A freestanding sheet of PbBrI was studied in MACE-MPA-0 (machine-learned potential) (remark: without LO-TO splitting), where its maximum zone-center phonon frequency (no LO-TO splitting) equals 131 cm-1.

Within PET-OMAD-S (machine-learned potential), titania (TiO2) (No. 154) ((0001) in-plane biaxial strain of +0.8%) (remark: without LO-TO splitting) is found to have a maximum zone-center phonon frequency (no LO-TO splitting) of 962 cm-1. When unstrained TiO2 (rutile, P42/mnm) is measured, the highest zone-centre phonon is 826 cm⁻¹ (Raman-active B2g mode).

Within r²SCAN, GaAl5As6 (No. 25) (remark: without LO-TO splitting) is found to have a maximum zone-center phonon frequency (no LO-TO splitting) of 388 cm-1.

Within PBE+D3(BJ), AgSe3 (No. 123) (remark: without LO-TO splitting) is found to have a maximum zone-center phonon frequency (no LO-TO splitting) of 212 cm-1.

AuHg (No. 194) was studied in PET-OMAD-S (machine-learned potential) (remark: without LO-TO splitting), where its maximum zone-center phonon frequency (no LO-TO splitting) equals 169 cm-1.

SnAsO3 (No. 225) was studied in SevenNet-l3i5 (machine-learned potential) (remark: without LO-TO splitting), where its maximum zone-center phonon frequency (no LO-TO splitting) equals 643 cm-1.

Ca3PSb (No. 25) was studied in GGA-PBEsol (remark: without LO-TO splitting), where its maximum zone-center phonon frequency (no LO-TO splitting) equals 272 cm-1.

A sheet of NbSe2 was studied in MACE-MPA-0 (machine-learned potential) (remark: without LO-TO splitting), where its maximum zone-center phonon frequency (no LO-TO splitting) equals 288 cm-1.

Within PET-OMat-S (machine-learned potential), Sn2ZrSiGe4 (Pm) (remark: without LO-TO splitting) is found to have a maximum zone-center phonon frequency (no LO-TO splitting) of 339 cm-1.

Within r²SCAN, rock-salt zirconium mononitride (remark: without LO-TO splitting) is found to have a maximum zone-center phonon frequency (no LO-TO splitting) of 484 cm-1.

TaC (F-43m) was studied in PET-MAD-S 1.6 (machine-learned potential) (remark: without LO-TO splitting), where its maximum zone-center phonon frequency (no LO-TO splitting) equals 639 cm-1.

Within PET-MAD-S 1.6 (machine-learned potential), ordered AlAs0.5Sb0.5 (No. 115) (+2% [110] uniaxial strain, lateral dimensions fixed) (remark: without LO-TO splitting) is found to have a maximum zone-center phonon frequency (no LO-TO splitting) of 350 cm-1.

Sb2GaP3 (No. 156) was studied in GGA-PBEsol (remark: doubtful: it relaxed to a cell whose proportions differ from the given one's by over 8%; without LO-TO splitting), where its maximum zone-center phonon frequency (no LO-TO splitting) equals 382 cm-1.

Within MACE-MPA-0 (machine-learned potential), Mo4N3 (No. 139) (remark: without LO-TO splitting) is found to have a maximum zone-center phonon frequency (no LO-TO splitting) of 535 cm-1.

Within LDA, Ba2ZrTiO6 (No. 225) (remark: without LO-TO splitting) is found to have a maximum zone-center phonon frequency (no LO-TO splitting) of 793 cm-1.

indium(III) antimonide-I (ε_biax = +3% in the (001) plane, all other strains zero) was studied in PET-OMat-S (machine-learned potential) (remark: without LO-TO splitting), where its maximum zone-center phonon frequency (no LO-TO splitting) equals 148 cm-1. As measured, unstrained InSb (F-43m) has a highest zone-centre phonon of 179.5 cm⁻¹ (300 K, THz-TDS and far-FTIR reflectivity).

rock-salt lithium chloride (No. 225) ((111) in-plane biaxial strain of +2%) was studied in GGA-PBEsol (remark: without LO-TO splitting), where its maximum zone-center phonon frequency (no LO-TO splitting) equals 190 cm-1. As measured, LiCl (Fm-3m) has a highest zone-centre phonon of 201 cm⁻¹ (film, far-infrared transmission).

IrPdSi2 (No. 25) was studied in PET-OMat-S (machine-learned potential) (remark: without LO-TO splitting), where its maximum zone-center phonon frequency (no LO-TO splitting) equals 386 cm-1.

Cr3GaN (No. 221) (using the Co3GaN cell parameters) was studied in GGA-PBEsol (remark: without LO-TO splitting), where its maximum zone-center phonon frequency (no LO-TO splitting) equals 777 cm-1.

Within LDA, AgBiSbI (R3m) (remark: without LO-TO splitting) is found to have a maximum zone-center phonon frequency (no LO-TO splitting) of 155 cm-1.

Within MACE-MPA-0 (machine-learned potential), Ni2SiAs (No. 31) (remark: without LO-TO splitting) is found to have a maximum zone-center phonon frequency (no LO-TO splitting) of 342 cm-1.

Within GGA-PBE, ReO3-type tungstic oxide (remark: without LO-TO splitting) is found to have a maximum zone-center phonon frequency (no LO-TO splitting) of 556 cm-1.

Within GGA-PBEsol, TiTa2Al9 (No. 69) (ε_biax = +1.5% in the (001) plane, all other strains zero) (remark: without LO-TO splitting) is found to have a maximum zone-center phonon frequency (no LO-TO splitting) of 358 cm-1.

Within PET-OMat-S (machine-learned potential), YScAlN3 (Imm2) (remark: without LO-TO splitting) is found to have a maximum zone-center phonon frequency (no LO-TO splitting) of 595 cm-1.

Within MACE-MPA-0 (machine-learned potential), ordered HgS0.2Te0.8 (No. 160) (remark: without LO-TO splitting) is found to have a maximum zone-center phonon frequency (no LO-TO splitting) of 223 cm-1.

Within GGA-PBEsol, a freestanding sheet of cadmium(II) iodide (CdI2) (remark: without LO-TO splitting) is found to have a maximum zone-center phonon frequency (no LO-TO splitting) of 171 cm-1.

L12 AgAu3 (No. 221) was studied in r²SCAN (remark: without LO-TO splitting), where its maximum zone-center phonon frequency (no LO-TO splitting) equals 150 cm-1.

Within PET-MAD-S 1.6+D3(BJ) (machine-learned potential), ZnGeN2 (R3m) (on the lattice of ZnSiN2) (remark: without LO-TO splitting) is found to have a maximum zone-center phonon frequency (no LO-TO splitting) of 891 cm-1. Experiment gives unstrained ZnGeN2 (Pna21) a highest zone-centre phonon of 785.9 cm⁻¹ (single crystal, polarized micro-Raman).

Within MACE-MPA-0 (machine-learned potential), WMoO6 (P4cc) (remark: without LO-TO splitting) is found to have a maximum zone-center phonon frequency (no LO-TO splitting) of 994 cm-1.

Ba2SbPO6 (No. 225) was studied in MACE-MPA-0 (machine-learned potential) (remark: without LO-TO splitting), where its maximum zone-center phonon frequency (no LO-TO splitting) equals 648 cm-1.

ZrNbO4 (No. 18) was studied in SevenNet-l3i5 (machine-learned potential) (remark: without LO-TO splitting), where its maximum zone-center phonon frequency (no LO-TO splitting) equals 584 cm-1.

Within MACE-MPA-0 (machine-learned potential), fluorite-type cobalt disilicide (ε_[110] = +1.5%, uniaxial) (remark: without LO-TO splitting) is found to have a maximum zone-center phonon frequency (no LO-TO splitting) of 324 cm-1.